DFT results

[PBE] Zr3NbTi4Si8 (Pmm2), +2.4% biaxial strain in the (010) plane, other dimensions held: electronic density of states near the Fermi level (within about 0.4 eV) = 0.614 states/eV per atom, elastic strain energy = 13.06 meV atom⁻¹, average in-plane stress (tensile positive) = 5.357 GPa
[PET-OMat-S (machine-learned potential)] SnGe2Te3 (P-3m1), +1% biaxial strain in the (0001) plane: average volume per atom = 29.2 Å³/atom
[AM05+SOC] tetragonal lanthanum dicarbide: electronic density of states near the Fermi level (within about 0.2 eV) = 0.330 states/eV per atom, avg. Fermi velocity vF = 7.383 10⁵ m/s
[PBE] monoclinic potassium chromium trifluoride, -0.8% (001) biaxial strain: length of lattice vector a = 7.952 Å, b = 8.681 Å, lattice parameter c = 5.897 Å, crystal density = 3.261 g/cm^3, mean nearest-neighbor separation = 2.154 Å, shortest F–neighbor distance in the first coordination shell = 1.987 Å [observed: KCrF3 (monoclinic perovskite (I112/m), C2/m): a = 5.807, b = 5.814, c = 8.587 Å (10 K, I112/m setting, neutron powder diffraction, on the paper's own axes)]
[PBE+D3(BJ)] trigonal HfZrTiS6 (P3m1, No. 156): ΔEf = -1.57 eV/atom
[optB88-vdW] AuC12, isolated sheet: work function = 4.82 eV
[r²SCAN+rVV10] tetragonal Cu2InAlTe4 (I-4, No. 82): harmonic average of the effective mass of holes over crystal directions = 0.208 m0
[PW91] body-centered cubic lithium, bcc starting configuration: bulk elastic modulus = 14 GPa [observed: bulk modulus 11.55 GPa (isothermal)]
[SevenNet-0 (machine-learned potential)] GaBP2 (R3m): GH = 38.17 GPa, modulus of elasticity (Hill average) = 101.7 GPa, elastic stiffness coefficient c11 = 151.7 GPa, elastic stiffness coefficient c12 = 72.87 GPa, elastic stiffness coefficient c13 = 68.54 GPa, elastic stiffness coefficient c33 = 186.4 GPa
[rev-vdW-DF2] rhombohedral PbSiP2 (R3m, No. 160): average volume per atom = 26.3 Å³/atom
[r²SCAN+D3(BJ)] Al8Te2Se3S3 (Cm), -0.75% biaxial strain in the (100) plane: theoretical VBM–CBM gap = 1.44 eV
[PET-OMat-S (machine-learned potential)] rhombohedral Ba2CdB6O12 (R-3, No. 148): average volume per atom = 12.8 Å³/atom
[SevenNet-l3i5 (machine-learned potential)] hexagonal ZnIn2HfO6 (P-6m2, No. 187): ΔEf = -1.93 eV/atom
[r²SCAN] tetragonal Ba4VRuO8 (P4/mmm, No. 123): magnetization M = 0.00 Bohr magnetons per atom
[AM05] AgMg (R-3m): ΔEf = -0.12 eV/atom [observed: AgMg (Pm-3m): formation enthalpy -36.9 kJ/mol (273 K, tin solution calorimetry)]
[r²SCAN] orthorhombic Re3C (Cmcm, No. 63): crystal density = 19.25 g/cm^3, mean nearest-neighbor separation = 2.157 Å, length of lattice vector a = 2.793 Å, b = 9.270 Å, lattice parameter c = 7.604 Å, average nearest-neighbor distance at the 6-coordinate C site = 2.158 Å
[LDA] gray antimony (Sb), under +6.75% shear between [0001] and [1-100] (remark: without LO-TO splitting): ω_max(Γ) = 137 cm^-1 [observed: unstrained Sb (A7 (Sb-I), R-3m): highest zone-centre phonon 149.8 cm⁻¹ (300 K, Raman spectroscopy)]
[PBEsol] LiC (Fm-3m) (remark: doubtful): mean nearest-neighbor separation = 2.103 Å, length of lattice vector a = 4.207 Å, minimum nearest-neighbour distance for Li = 2.103 Å
[PBE+D3] triclinic Sn3Si2GeO12 (P1, No. 1) (remark: doubtful: it includes the strain energy of another functional's geometry): ΔEf = -1.85 eV/atom
[PBEsol] tetragonal BaPbHf2O6 (P4/mmm, No. 123), under +2.25% shear between [110] and [001]: mean nearest-neighbor separation = 2.226 Å, shortest Hf–neighbor distance in the first coordination shell = 2.045 Å, longest Hf–X distance (X = first-shell neighbor) = 2.081 Å
[PBEsol] VTaC2 (I41/amd), +2% uniaxial strain along [100]: average volume per atom = 10.1 Å³/atom
[LDA] Cs2MnSe2 (Ibam): electron band mass = 7.62 m0
[GFN1-xTB (tight binding)] monoclinic Ga3AlN4 (Pm, No. 6), at p = 16 GPa: average volume per atom = 11.3 Å³/atom
[r²SCAN] hexagonal dicobalt silicide (Co2Si) (P63/mmc, No. 194): electronic density of states near the Fermi level (within about 0.2 eV) = 0.737 states/eV per atom
[PBE] Nb3Mo3Co7 (R3m), -2% uniaxial strain along [0001]: electronic density of states near the Fermi level (within about 0.4 eV) = 1.249 states/eV per atom, elastic strain energy = 6.679 meV atom⁻¹, σ_uniaxial (tensile > 0) = -8.241 GPa
[PET-OMat-S (machine-learned potential)] rhombohedral CuCo2Ni (R-3m, No. 166): elastic stiffness coefficient c44 = 67.54 GPa, Hill-averaged Poisson ratio = 0.311, vL (polycrystal) = 5.705 km/s, transverse sound velocity vt of the polycrystalline aggregate = 2.990 km/s, ΘD (elastic) = 446.9 K
[SevenNet-l3i5 (machine-learned potential)] hexagonal ScGaO3 (P63/mmc, No. 194): ΔEf = -2.69 eV/atom
[PBE] L12 NbCo3 (Pm-3m, No. 221): lowest q = 0 optical phonon frequency ν_opt (minus sign if imaginary) = 184.0 cm^-1
[revPBE+U+D3(BJ)-ATM] orthorhombic Mg3ZnO4 (Cmmm, No. 65): energy relative to the R-3m phase = -2.24 meV atom⁻¹
[LDA] monoclinic GeSi2N4 (P21/m, No. 11), +2% biaxial strain in (001), no Poisson relaxation: harmonic average of the effective mass of holes over crystal directions = 1.092 m0, average in-plane stress (tensile positive) = 10.11 GPa
[PBEsol] NaLiCu2Se2 (Immm), +1% biaxial strain in the (001) plane: average volume per atom = 25.2 Å³/atom
[PBE] hexagonal MnNbSe4 (P-6m2, No. 187) (remark: doubtful: it includes the strain energy of another functional's geometry): ΔEf = -0.62 eV/atom